Calculated properties

HSE06 gives RuNi3Cu4 in P-4m2 a calculated VBM–CBM gap of 0.00 eV.

r2SCAN predicts that LuAgMo2O8 in P-3m1 (at 15 GPa) has an electron effective mass of 1.49 m_e.

OFR2 gives Y4AgZn in P4/mmm a density of states within about 0.2 eV of the Fermi energy of 1.403 states/eV per atom.

HSE06+D3(BJ) predicts that triclinic C8H6N2O2Te4 in P-1 has a density of states within about 0.4 eV of the Fermi energy of 0.058 states/eV per atom.

HSE06 gives Ga3Al5N7Sb in P3m1 (remark: doubtful: it includes the strain energy of another functional's geometry) an enthalpy of formation of -1.02 eV per atom.

r2SCAN predicts that L10 CoPt in P4/mmm (-2.25% biaxial strain in the (001) plane, other dimensions held) has a density of states within about 0.2 eV of the Fermi energy of 0.694 states/eV per atom, a mean Fermi velocity ⟨v_F⟩ of 4.894 10⁵ m/s, a spin polarization near E_F of -54.79 %, a max. atomic spin moment m_s of 2.113 μB and a direction-averaged in-plane stress σ_ip (positive for tension) of -14.46 GPa. In experiments on CoPt (P4/mmm), the ordered moment is 1.7 μB (for Co, on a powder).

SevenNet-0 (machine-learned potential) gives rhombohedral Y3C2 in R-3m (+1.6% equibiaxial strain in (11-20)) a V/N of 21.4 Å³ per atom.

BLYP gives tetragonal Al6CuPt in P4/mmm (pressure: 6 GPa) a density of states within about 0.2 eV of the Fermi energy of 0.345 states/eV per atom.

PBEsol predicts that chromium gallium carbide MAX phase in P63/mmc has a calculated VBM–CBM gap of 0.00 eV. As measured, it has a band gap of 0 eV (Cr2AlC type, a metal, no gap).

MACE-MPA-0 (machine-learned potential) gives rhombohedral NbBi2LiO6 in R3 a shear modulus (VRH average) of 25.10 GPa, a Hill Young's modulus E_H of 64.68 GPa, an elastic stiffness constant C11 of 128.8 GPa, an elastic stiffness constant C12 of 68.01 GPa, an elastic stiffness constant C13 of 12.40 GPa and an elastic stiffness constant C33 of 65.86 GPa.

PBEsol gives tetragonal AuNi2CrN in P4/mmm (remark: not the ground state) an incompressibility of 220 GPa.

r2SCAN gives orthorhombic NiPdCo in Imm2 (+1.6% equibiaxial strain in (001)) a net spin moment of 1.02 μ_B/atom.

PET-OMAD-S (machine-learned potential) gives tetragonal strontium titanate in I4/m (-1% equibiaxial strain in (001)) an energy difference ΔE with respect to the unstrained lattice of 0.761 meV/atom and a direction-averaged in-plane stress σ_ip (positive for tension) of -0.940 GPa.

HSE06 predicts that tetragonal Ga2Ca3O6 in I4/mmm has a length of lattice vector a of 3.770 Å, a c-axis length of 19.03 Å, a crystal density of 4.366 g/cc and an average nearest-neighbor distance ⟨d_NN⟩ of 2.004 Å.

PBEsol predicts that monoclinic HgAg2SiSe2Te2 in Pm has a V/N of 27.7 Å³ per atom.

HSE06 predicts that monoclinic Sn4Ag2Pd in C2/m has a density of states within about 0.2 eV of the Fermi energy of 0.303 states/eV per atom.